| compound | symmetry | case | theory | remark | theoretical band gap [eV] | observed |
|---|---|---|---|---|---|---|
| cinnabar-type HgSe | P3221 | - | GW (G0W0 from PBE) | - | 1.0 | HgSe (F-43m): band gap 0.0 eV (zero-gap material) |
| BaSrZr2O6 | Amm2 | - | PBE0@PBE | - | 5.8 | - |
| thortveitite-type In2Ge2O7 | - | biaxially strained by +3.6% in the (010) plane | mBJ | - | 3.7 | unstrained In2Ge2O7 (C2/m): band gap 4.43 eV |
| MgCdZn4O6 | Cm | - | r2SCAN | - | 1.1 | - |
| GaAlN2 | P3m1 | P = 2.5 GPa | HSE06@PBE | - | 4.2 | - |
| SnPtS4 | C2/m | - | optB88-vdW | - | 0.6 | - |
| PbSiPAs | R3m | - | rev-vdW-DF2 | - | 0.0 | - |
| CsSrCl3 | Cm | - | PBE0@PBE | - | 7.2 | - |
| In4S | P-421c | - | PBE | - | 0.0 | - |
| NaNbO3 | R3c | - | AM05 | - | 2.8 | NaNbO3 (orthorhombic perovskite, Pbcm): band gap 3.45 eV |
| C54 RuAl2 | - | +2% axial strain in the [100] direction | r2SCAN0 | - | 1.4 | unstrained RuAl2 (Fddd): band gap 0.3 eV (polycrystal, 95% dense, Arrhenius fit of resistivity above 500 K) |
| vacancy-ordered double perovskite Rb2WCl6 | - | - | PBE | - | 0.0 | - |
| WSnSe4 | P3m1 | - | optB88-vdW | - | 0.0 | - |
| Cs2AgBiIBr5 | I4mm | P = 6 GPa | SCAN | - | 0.8 | - |
| HfTlAlP2 | P-4m2 | - | PBEsol | - | 0.0 | - |
| Pd3Ni4Ge4Si | I4mm | biaxially strained by +1% in the (001) plane | AM05 | - | 0.0 | - |
| Pb3HfZrTiO9 | P3m1 | - | revPBE | - | 2.8 | - |
| tetragonal Ruddlesden-Popper Sr3Hf2O7 | I4/mmm | - | HSE06 | - | 5.3 | - |
| Li2TaNbO6 | P4/m | P = 5 GPa | PBEsol | - | 2.0 | - |
| GeO | Cmc21 | P = 4 GPa | GW (G0W0 from PBE) | - | 2.0 | - |
| RbAgI2 | P-3m1 | P = 3 GPa | r2SCAN | - | 2.9 | - |
| MoSe2 | - | 2D form, under an in-plane biaxial strain of +0.5% | HSE06@PBE | - | 2.0 | - |
| Sn5S7Se3 | P3m1 | P3m1 order with 10% unlike pairs | LDA | - | 0.4 | SnS1.4Se0.6 (alloy, P-3m1): band gap 1.65 eV (300 K, optical absorption) |
| willemite-II Si3N4 | - | - | HSE06@PBE | - | 5.6 | Si3N4 (amorphous): band gap 5.0 eV (approximate value) |
| In5GaAsP2Sb3 | Pm | +1.8% shear strain between [010] and [001] | HSE03 | doubtful: the step to a band edge, which was taken from another method's bands, may not hold here | 0.0 | - |
| Ba2ScNbO6 | P4/mmm | ordered P4/mmm structure with 33% unlike-atom pairs | PBEsol | - | 0.5 | - |
| SnWO5 | I4mm | - | rSCAN | - | 2.6 | - |
| CaZnO2 | P-4m2 | under biaxial strain of +1.5% in the (001) plane, other dimensions fixed | PBE0@PBE | - | 3.4 | - |
| HfMoS4 | P-6m2 | biaxially strained by -0.5% in the (0001) plane | LDA+SOC | - | 0.0 | - |
| ZnSe | P63mc | with the lattice vectors of ZnS | PBEsol | - | 1.9 | unstrained ZnSe (F-43m): band gap 2.7 eV (bulk) |
| Cu4Zn4AsP3 | P-43m | biaxially strained by +1.5% in the (001) plane | LDA | - | 0.0 | - |
| InGa2AlSb4 | Pmm2 | biaxially strained by -2.25% in the (100) plane | r2SCAN | - | 0.5 | - |